Simulation summary

B2 CoFe (Pm-3m), at 6 GPa; DFT-LDA; density of states within about 0.2 eV of the Fermi level 0.908 states/eV per atom; spin polarisation near the Fermi level -67.04 %; largest spin moment on one atom 2.507 μB [observed: Fe0.5Co0.5 (B2, Pm-3m) at ambient pressure: ordered moment = 3 μB (for Fe, ordered alloy, approximate value, polarised neutron diffraction)]
KCuH₃ (potassium copper hydride) (Pm-3m); DFT (PBE) (remark: doubtful); density of states within about 0.2 eV of the Fermi level 0.147 states/eV per atom
ordered W₀.₅Mo₀.₅ (Ama2), biaxially strained by +1.6% in the (010) plane; r2SCAN meta-GGA; density of states within about 0.2 eV of the Fermi level 0.380 states/eV per atom; energy relative to the unstrained cell 11.71 meV/atom; mean in-plane stress, positive in tension 7.291 GPa
Y₃PbC (yttrium lead carbide) (Pm-3m); DFT (PBEsol); density of states within about 0.2 eV of the Fermi level 0.437 states/eV per atom; shear modulus (Hill average) 64.54 GPa; Young's modulus (Hill average) 154.5 GPa; elastic constant C11 186.1 GPa; elastic constant C12 34.28 GPa; elastic constant C44 57.90 GPa
β′-ZnAg (Pm-3m), uniaxial strain ∥ [111]: -0.5%; DFT (PBE); density of states within about 0.2 eV of the Fermi level 0.250 states/eV per atom; mean Fermi velocity 14.03 10⁵ m/s; energy relative to the unstrained cell 0.123 meV/atom; uniaxial stress, positive in tension -0.481 GPa
LaAu₃SiAl (P2/m), uniaxial strain ∥ [100]: -1.5%; r2SCAN+D4; density of states within about 0.2 eV of the Fermi level 0.358 states/eV per atom
intermetallic CoAgCu (Imm2); DFT-LDA (remark: doubtful: the average over energy may be far from the value at the Fermi level itself, and can even change the other way); density of states within about 0.2 eV of the Fermi level 1.408 states/eV per atom
body-centered cubic Co; DFT-LDA; density of states within about 0.2 eV of the Fermi level 1.564 states/eV per atom; mean Fermi velocity 2.918 10⁵ m/s; largest spin moment on one atom 1.603 μB; energy relative to the hcp structure 144.8 meV/atom [observed: Co (Im-3m): ordered moment = 1.7 μB (film, for Co)]